{"compound": "CdSiF6", "space_group": "R-3", "method": "AM05", "volume per atom [Å^3/atom]": 13}
{"compound": "C₄MoNbSi₂", "space_group": "P3m1", "system": "P3m1-ordered, unlike-pair fraction 10%", "method": "r²SCAN", "volume per atom [Å^3/atom]": 12}
{"compound": "Mg2Mn2S3Se", "space_group": "Cm", "system": "+1% uniaxial strain along [001]", "method": "HSE", "volume per atom [Å^3/atom]": 23}
{"compound": "scandium iron germanide ScFeGe", "space_group": "I4/mmm", "system": "(001)-layered antiferromagnetic order", "method": "r²SCAN", "remark": "doubtful: it relaxed to a cell whose proportions differ from the given one's by over 8%", "volume per atom [Å^3/atom]": 17}
{"compound": "intermetallic Mo₅CuAl₄", "space_group": "P4/mmm", "method": "GGA-PBEsol", "volume per atom [Å^3/atom]": 15}
{"compound": "cubic InSc₃", "method": "LDA", "volume per atom [Å^3/atom]": 21, "experiment": "InSc3 (P63/mmc): volume 23.13 Å³/atom (diffraction)"}
{"compound": "RuNi2Si4", "space_group": "R-3m", "method": "LDA", "volume per atom [Å^3/atom]": 13}
{"compound": "CdHgSeTe", "space_group": "Pmm2", "system": "Pmm2-ordered, unlike-pair fraction 67%", "method": "r²SCAN", "volume per atom [Å^3/atom]": 32}
{"compound": "La5Sn2O12", "space_group": "C2/m", "method": "SevenNet-0 (machine-learned potential)", "volume per atom [Å^3/atom]": 16}
{"compound": "BaClPPb", "space_group": "Pmm2", "method": "r²SCAN+rVV10", "volume per atom [Å^3/atom]": 31}
{"compound": "Bi₂O₂Se (bismuth oxyselenide)", "space_group": "I4/mmm", "system": "-0.8% strain applied along the [100] axis", "method": "PET-OMat-S (machine-learned potential)", "volume per atom [Å^3/atom]": 19, "experiment": "unstrained Bi2O2Se (I4/mmm): volume 18.49 Å³/atom (diffraction)"}
{"compound": "lanthanum cobalt germanide LaCoGe", "space_group": "P4/nmm", "system": "biaxial ε∥ = -1.5%, (001) plane", "method": "SevenNet-l3i5 (machine-learned potential)", "volume per atom [Å^3/atom]": 21, "experiment": "unstrained LaCoGe (P4/nmm): volume 20.60 Å³/atom (diffraction)"}
{"compound": "Pd5Ag2As", "space_group": "I4/mmm", "method": "PET-MAD-S 1.6 (machine-learned potential)", "remark": "doubtful: it relaxed to a cell whose proportions differ from the given one's by over 8%", "volume per atom [Å^3/atom]": 15}
{"compound": "rubidium indium bismuth chloride Rb₂InBiCl₆", "space_group": "Fm-3m", "method": "GGA-PBEsol", "volume per atom [Å^3/atom]": 34}
{"compound": "BrIrSe", "space_group": "Pmmn", "system": "external pressure of 1 GPa", "method": "rVV10", "volume per atom [Å^3/atom]": 23}
{"compound": "strontium zinc antimonide Sr₂ZnSb₂", "space_group": "Cmc2₁", "method": "MACE-MPA-0 (machine-learned potential)", "volume per atom [Å^3/atom]": 33}